With PBE, we obtain for monoclinic CoAsP [P2$_{1}$] (-2.4% biaxial strain parallel to (001)) a lattice parameter a of 5.613 Å, a unit-cell parameter b of 5.598 Å, a unit cell dimension c of 5.838 Å, a density of 6.529 g cm⁻³, an average nearest-neighbor distance ⟨d$_{NN}$⟩ of 2.245 Å and a min. P–1NN distance of 2.224 Å.
Calculations on hexagonal ReMoSe$_{4}$ [P-6m2] with rev-vdW-DF2 yield a lattice parameter a of 3.299 Å, a unit cell dimension c of 12.87 Å, a density of 8.184 g cm⁻³ and an average nearest-neighbor distance ⟨d$_{NN}$⟩ of 2.537 Å.
With PBEsol, we obtain for beta-stannous fluoride [P2$_{1}$2$_{1}$2$_{1}$] (remark: doubtful) a lattice parameter a of 4.801 Å. As measured, it has a = 4.989, b = 5.139, c = 8.478 Å (diffraction, on the paper's own axes).
Calculations on monoclinic ordered NiSi$_{0.25}$Ge$_{0.75}$ [Pm] (-1% biaxial strain parallel to (001)) with PBE yield a lattice parameter a of 5.301 Å, a unit-cell parameter b of 3.409 Å, a unit cell dimension c of 5.863 Å, a density of 7.535 g cm⁻³, an average nearest-neighbor distance ⟨d$_{NN}$⟩ of 2.332 Å and a min. Ge–1NN distance of 2.344 Å.
Calculations on monoclinic Ni$_{4}$Pt$_{3}$IrSi$_{8}$ [Pm] with PBEsol yield a lattice parameter a of 7.828 Å, a unit-cell parameter b of 3.487 Å, a unit cell dimension c of 7.852 Å, a density of 9.621 g cm⁻³, an average nearest-neighbor distance ⟨d$_{NN}$⟩ of 2.328 Å and a conventional-cell β of 95.10 deg.
With PBE, we obtain for rhombohedral TaBiBa$_{2}$O$_{6}$ [R-3] a lattice parameter a of 6.148 Å, a unit cell dimension c of 14.85 Å, a density of 7.796 g cm⁻³ and an average nearest-neighbor distance ⟨d$_{NN}$⟩ of 2.196 Å.
With PBEsol, we obtain for orthorhombic AuPb$_{2}$SbS$_{4}$ [Pmmm] (at 1.5 gigapascals) a lattice parameter a of 4.018 Å, a unit-cell parameter b of 5.586 Å, a unit cell dimension c of 7.990 Å, a density of 7.976 g cm⁻³, an average nearest-neighbor distance ⟨d$_{NN}$⟩ of 2.791 Å and an avg. NN distance at the Pb site (6 neighbors) of 2.821 Å.
Calculations on hexagonal gadolinium oxide with PBEsol yield a lattice parameter a of 3.702 Å, a unit cell dimension c of 5.835 Å, a density of 8.691 g cm⁻³, an average nearest-neighbor distance ⟨d$_{NN}$⟩ of 2.297 Å, a min. Gd–1NN distance of 2.227 Å and a maximum distance from Gd to its first-shell neighbors of 2.580 Å. Measurements on Gd2O3 (Ia-3) find a density of 7.4 g/cm³ (approximate).
Calculations on monoclinic SnZn$_{2}$GeO$_{6}$ [C2/m] (-2% uniaxial strain parallel to [001]) with r2SCAN yield a lattice parameter a of 11.54 Å, a unit-cell parameter b of 3.112 Å, a unit cell dimension c of 6.455 Å, a density of 6.170 g cm⁻³, an average nearest-neighbor distance ⟨d$_{NN}$⟩ of 1.907 Å and a min. Ge–1NN distance of 1.843 Å.
With r2SCAN, we obtain for rhombohedral ZrHfAl$_{4}$C$_{5}$ [R3m] a lattice parameter a of 3.328 Å, a unit cell dimension c of 40.88 Å, a density of 5.561 g cm⁻³, an average nearest-neighbor distance ⟨d$_{NN}$⟩ of 2.082 Å, a min. Zr–1NN distance of 2.361 Å and a maximum distance from Zr to its first-shell neighbors of 2.377 Å.
With PBE, we obtain for orthorhombic ScSbTe$_{3}$ [Immm] (at 4 gigapascals) a lattice parameter a of 4.102 Å, a unit-cell parameter b of 6.064 Å, a unit cell dimension c of 22.89 Å, a density of 6.412 g cm⁻³ and an average nearest-neighbor distance ⟨d$_{NN}$⟩ of 2.925 Å.
Calculations on trigonal SnTiSe$_{4}$ [P3m1] (at 1.5 gigapascals) with PBE+D3(BJ) yield a lattice parameter a of 3.652 Å, a unit cell dimension c of 11.68 Å, a density of 5.941 g cm⁻³ and an average nearest-neighbor distance ⟨d$_{NN}$⟩ of 2.623 Å.